Task: estimate the DSH result for Al at the Ga position in Ga2S2Te (space group I4_1md) (1 in 12).
Answer: theoretical largest gap near EF 3.547 eV and theoretical highest occupied to lowest unoccupied eigenvalue gap 3.547 eV

Task: estimate the hybrid DFT (HSE06) result for FeTeO3F (001) (space group P2_1/c) (6.2 Å film) (remark: not the ground state).
Answer: magnetic moment 0.83 μB/atom

Task: estimate the DFT (PBEsol) result for a neutral Pt-on-P antisite defect in BaPtP2 (space group P2/m) (32-atom cell).
Answer: mean density of states in a window of roughly ±0.4 eV centred on EF 0.223 states/eV per atom

Q: What does hybrid DFT (HSE06) give for Ga at the In position in ScAg2In4 (space group P4/mmm) (1 in 16)?
A: The mean density of states in a window of roughly ±0.4 eV centred on EF is 0.306 states/eV per atom.

Task: estimate the hybrid DFT (HSE06) result for In2Ga6AsP3Sb4 (space group Fmm2).
Answer: crystallographic density Dx 5.170 g/cc, average nearest-neighbor distance 2.529 Å, unit-cell edge length a 8.386 Å, unit-cell parameter b 8.395 Å, lattice constant c 23.77 Å and average bond length from P to its 4 closest atoms 2.505 Å

Q: What does PBEsol+SOC give for Mg2FeGa3 (space group P6_3/mmc)?
A: The mean density of states in a window of roughly ±0.4 eV centred on EF is 0.573 states/eV per atom, the maximum spin magnetic moment on a single atom is 0.999 μB and the magnitude of the largest atomic orbital magnetic moment is 0.019 μB.

Q: What does PBEsol+DMFT give for Se at the P position (site 3 of 4) in Hf4Ni3P8 (space group P-4m2) (12.5% Se)?
A: The largest long-lived d-shell local moment in the paramagnetic state is 0.055 μB and the maximum instantaneous local moment of a d shell is 0.965 μB.

Q: What does DFT (r2SCAN) give for La4Ir8Si7Ge (space group I-42m)?
A: The mean density of states in a window of roughly ±0.4 eV centred on EF is 0.503 states/eV per atom and the alloy formation enthalpy from the P4/nmm parent compounds LaIr2Ge2 and LaIr2Si2 is -2.259 meV/atom.

Q: What does DFT (r2SCAN) give for Rb2TlCl5 (space group I4mm)?
A: The theoretical energy band gap is 2.47 eV.

Q: What does DFT (r2SCAN) give for Ta at the Zr position in CrB-type ZrAl (space group Cmcm) (1 in 12)?
A: The unit-cell edge length a is 3.338 Å, the unit-cell parameter b is 10.85 Å, the lattice constant c is 4.264 Å, the mean dopant-site bond length (CN = 13) is 3.086 Å and the volumetric strain based on volume per atom is -1.684 %.

Q: What does DFT (r2SCAN) give for the (10-10) surface of Y3Pt2AuZn3 (space group P-62m) (6.3 Å film)?
A: The workfunction is 3.26 eV.

Task: estimate the MGGAC result for Sb at the S position (site 3 of 7) in P2S7 (space group P-1) (1 in 28).
Answer: total spin magnetic moment of the cell 1 μB and maximum spin magnetic moment on a single atom 0.366 μB

Task: estimate the hybrid DFT (HSE06) result for magnesium silicide (10-10) (space group P-62m) (12.2 Å film).
Answer: theoretical energy band gap 0.00 eV
When bulk Mg2Si (Fm-3m) is measured, the band gap is 0.77 eV (extrapolated to 0 K).

Task: estimate the DFT (r2SCAN) result for Mn at the Ni position (site 4 of 4) in MoNi9Al2 (space group P4/mmm) (11.1% Mn).
Answer: mean density of states in a window of roughly ±0.4 eV centred on EF 0.652 states/eV per atom, electron spin polarization in an energy window around EF -30.60 %, total spin magnetic moment of the cell 2.711 μB and maximum spin magnetic moment on a single atom 2.913 μB

Q: What does DFT (PBEsol) give for β-strontium cyanamide (11-20) (7.9 Å film)?
A: The surface energy σ is 0.59 J m⁻².

Q: What does r2SCANh give for O at the F position (site 1 of 5) in NaHf2VF11 (space group C2/m) (1 in 22)?
A: The theoretical largest gap near EF is 3.045 eV, the theoretical highest occupied to lowest unoccupied eigenvalue gap is 0.190 eV, the total spin magnetic moment of the cell is 5 μB and the maximum spin magnetic moment on a single atom is 2.110 μB.

Task: estimate the DFT (r2SCAN) result for Cu substituting for Ni (site 2 of 4) in Co3PdNi4 (space group R3m) (6.25% Cu).
Answer: mean density of states in a window of roughly ±0.4 eV centred on EF 1.034 states/eV per atom, electron spin polarization in an energy window around EF -71.94 %, total spin magnetic moment of the cell 34.19 μB and maximum spin magnetic moment on a single atom 2.057 μB

Q: What does OFR2 give for Rb2NaAs (space group P6_3/mmc)?
A: The theoretical direct gap Eg,dir is 0.247 eV.

Task: estimate the TM result for Pb at the Sn position (site 5 of 7) in Ni6Sn7Bi (space group Pm) (1 in 14).
Answer: mean density of states in a window of roughly ±0.4 eV centred on EF 0.451 states/eV per atom

Q: What does BEEF-vdW give for Hf2GaC (space group Cmcm)?
A: The mean density of states in a window of roughly ±0.4 eV centred on EF is 0.320 states/eV per atom.

Q: What does DFT (PBEsol) give for W3Mo2Ni (010) (space group Amm2) (8.1 Å film)?
A: The mean density of states in a window of roughly ±0.2 eV centred on EF is 0.896 states/eV per atom.

Task: estimate the Stillinger-Weber (force field) result for the (010) surface of CdZn3S2Se2 (space group Cm) (9.9 Å film).
Answer: surface energy σ 0.98 J m⁻²

Task: estimate the DFT (PBEsol) result for La2Co7PtSi2 (space group C2/m).
Answer: magnetic moment 0.40 μB/atom

Task: estimate the r2SCAN+D3(BJ) result for a neutral Mg interstitial in MgCd2SnO4 (space group Amm2) (32-atom cell) (remark: doubtful: a label or description may not fit the structure that was computed).
Answer: theoretical largest gap near EF 0.502 eV

Task: estimate the DFT (r2SCAN) result for Ba2RhPdGa (space group P4/nmm).
Answer: unit-cell edge length a 4.493 Å, lattice constant c 14.86 Å, crystallographic density Dx 6.130 g/cc, average nearest-neighbor distance 2.913 Å and shortest interatomic distance d_min 2.497 Å

Task: estimate the DFT (PBEsol) result for Se substituting for S (site 2 of 2) in Y6As2PS3 (space group P-1) (1 in 9).
Answer: mean density of states in a window of roughly ±0.4 eV centred on EF 0.303 states/eV per atom

Task: estimate the PET-OMat-S (machine-learned potential) result for a neutral Rh-on-Cu antisite in CuRhF6 (space group R-3) (32-atom cell, from the pure elements).
Answer: formation energy -0.08 eV

Q: What does DFT (r2SCAN) give for a neutral Ag-on-Cd antisite defect in KAgCdS2 (space group P2/c) (30-atom cell, from the pure elements)?
A: The formation energy is 1.77 eV.

Q: What does PET-OMat-S (machine-learned potential) give for TiAl2 (100) (space group Pmmn) (6.2 Å film)?
A: The surface energy σ is 1.37 J m⁻².

Q: What does DFT (PBEsol) give for Sb at the S position (site 2 of 3) in silver thiophosphate (space group Pmn2_1) (1 in 16)?
A: The theoretical largest gap near EF is 0.466 eV and the theoretical highest occupied to lowest unoccupied eigenvalue gap is 0.000 eV.
Measurements on undoped Ag3PS4 (Pmn21) find a band gap of 2.43 eV (powder, diffuse reflectance).

Q: What does DFT (r2SCAN) give for Te substituting for As (site 1 of 4) in CdAl4As4Se (space group R3m) (1 in 16)?
A: The unit-cell edge length a is 4.075 Å, the lattice constant c is 50.40 Å, the mean dopant-site bond length (CN = 4) is 2.741 Å and the volumetric strain based on volume per atom is 1.300 %.

Task: estimate the LAK result for the neutral As vacancy in LiMnAs (space group P4/nmm) (24-atom cell).
Answer: mean density of states in a window of roughly ±0.4 eV centred on EF 0.106 states/eV per atom and maximum spin magnetic moment on a single atom 4.059 μB